Simulation summary

At the PW91 level, the (001) face of B1 hafnium mononitride (11.2 Å film) shows an electron work function of 2.27 eV. In the lab, HfN (Fm-3m) shows a work function of 3.7 eV.
According to vdW-DF, the (101) surface of Ir2ZnB2 (I4/mmm) (11.6 Å film) has an electron work function of 4.08 eV.
According to PBE, the (001) face of cubic manganese ditelluride (Pa-3) (12.6 Å film) has an electron work function of 4.40 eV.
At the rev-vdW-DF2 level, a two-dimensional structure of rhombohedral GeBi2Te4 (R3m) (2 layers) (remark: doubtful) shows an electron work function of 5.44 eV.
At the LDA level, a two-dimensional structure of graphite (carbon) (P63/mmc) (1 layer) (remark: doubtful) shows an electron work function of 4.49 eV. Experimentally, C (graphene, P63/mmc) has a work function of 4.34 eV (monolayer, film).
According to revPBE, the (110) surface of W (Im-3m) (9.0 Å film) has an electron work function of 4.46 eV. Experiment gives it a work function of 5.3 eV (bcc, single crystal, (110) face, thermionic emission).
At the rev-vdW-DF2 level, a sheet of HfTiSe2Te2 (Pm) (2 layers) (remark: doubtful) shows an electron work function of 5.15 eV.
According to r2SCAN, a neutral selenium vacancy defect (next to 2 Nb and 1 W) in a sheet of NbWS2Se2 (36-atom cell) (remark: doubtful) has an electron work function of 5.72 eV.